compound  symmetry  system  observed  functional  remark  result
CsCNSe  Pnma  -  highest zone-centre phonon = 2057 cm⁻¹ (powder, Raman)  PBEsol  without LO-TO splitting  top zone-centre optical mode 2059 1/cm
Hg2STe  P-4m2, #115  Cl substituting for Te, 1 in 8  -  BLYP  doubtful: it includes the strain energy of another functional's geometry  substitutional energy -0.6 eV
CaTaAs2  R-3m, #166  La substituting for Ca, 1 in 7  -  SOGGA11  -  density of states within about 0.4 eV of the Fermi energy 0.445 states/eV per atom
TiZn  P4/mmm, #123  (101)-oriented surface, 4.5 Å film  -  PBEsol+DMFT  -  largest screened d-shell local moment in the paramagnetic phase 0.646 μB; largest instantaneous d-shell magnetic moment 1.848 μB; ratio of the quasiparticle effective mass to the band mass 1.518
La3Pt2NiIn3  P-62m, #189  (10-10)-oriented surface, 6.6 Å film  -  PBEsol+DMFT  -  calculated VBM–CBM gap 0.0 eV
Ti10Ge3Si3  Amm2  Sb substituting for Si (site 2 of 2), 1 in 6  -  SCAN+rVV10  -  density of states within about 0.4 eV of the Fermi energy 0.691 states/eV per atom
chalcopyrite CdSnAs2  -  -  a = 6.093 Å  PBEsol  -  unit cell dimension a 6.105 Å; cell length c 12.00 Å
Y2PtNi3Si4  P-4m2, #115  neutral Pt antisite on the Si site (site 1 of 3), 30-atom cell  -  PBEsol  -  density of states within about 0.4 eV of the Fermi energy 0.551 states/eV per atom
Ag2Al  P4/nmm, #129  (101)-oriented surface, 11.1 Å film  -  r²SCAN  -  surface energy 1.0 J m⁻²
Pd6NiAl2  -  (001) surface slab, about 12 Å thick ({110} on the underlying tetragonal axes), with Ga for the outermost Al  -  r²SCAN  -  calculated VBM–CBM gap 0.0 eV
bilayer manganite Sr2LaMn2O7  -  neutral O monovacancy (site 2 of 3), 48-atom cell  -  r²SCAN  -  density of states within about 0.4 eV of the Fermi energy 0.100 states/eV per atom; spin polarization near the Fermi level 89.39 %; net magnetic moment of the simulation cell (spin only) 30 μB; largest local magnetic moment (spin contribution) 3.419 μB
TiPt4Ni3Si8  Pm, #6  neutral Ni antisite on the Pt site (site 2 of 4), 32-atom cell  -  r²SCAN  -  average outward displacement of the defect's nearest neighbors -0.060 Å; largest host-atom relaxation distance 0.134 Å
CaMg4Rh  Pmma, #51  neutral Mg monovacancy (5-fold site), 24-atom cell  -  HSE06  -  density of states within about 0.4 eV of the Fermi energy 0.431 states/eV per atom
hexagonal LaBr3  P6_3/m, #176  Se substituting for Br, 1 in 18  -  PBEsol  -  net magnetic moment of the simulation cell (spin only) 0.999 μB; largest local magnetic moment (spin contribution) 0.429 μB
Ta8In2SnPbC4  Imm2  -  -  r²SCAN  -  average bond length from Pb to its 12 closest atoms 3.114 Å
La3Rh2NiSn3  P-62m, #189  (10-10)-oriented surface, 6.5 Å film  -  r²SCAN  -  work function Φ 2.4 eV
D022 VAl3  -  -  -  r²SCAN  -  density of states within about 0.4 eV of the Fermi energy 0.248 states/eV per atom
Au5Cu3Sn8  P3m1  Al substituting for Sn (site 6 of 8), 1 in 24  -  r²SCAN  -  unit cell dimension a 4.264 Å; cell length c 21.43 Å; mean dopant-site bond length (CN = 6) 2.687 Å; relative change in mean atomic volume -0.861 %
RbDyO2  R-3m, #166  (11-20)-oriented surface, 3.5 Å film  -  r²SCAN  -  largest local magnetic moment (spin contribution) 4.860 μB
YI3  -  Hf substituting for Y in a sheet, 1 in 8  -  HLE16  -  net magnetic moment of the simulation cell (spin only) 1 μB; largest local magnetic moment (spin contribution) 0.913 μB
Sr2AgGa  Amm2, #38  (010)-oriented surface, 9.1 Å film  -  r²SCAN  -  surface energy 0.6 J m⁻²
YInO3  P6_3cm, #185  Ru substituting for In, 1 in 6  undoped YInO3 (P63cm): band gap = 3.8 eV (powder, diffuse reflectance edge)  HSE06  -  calculated largest energy gap near the Fermi level 1.657 eV; calculated HOMO-LUMO gap 1.657 eV; net magnetic moment of the simulation cell (spin only) 3 μB
Mg2SeTe  R3m, #160  (11-20)-oriented surface, 10.9 Å film  -  revTPSS  doubtful: it includes the strain energy of another functional's geometry  surface energy 0.4 J m⁻²
Ti2PBi  P6_3/mmc, #194  neutral H at an interstitial site, 32-atom cell, from the pure elements  -  r2SCAN+D3(BJ)+SOC  doubtful: it includes the strain energy of another functional's geometry  ΔE_f 0.7 eV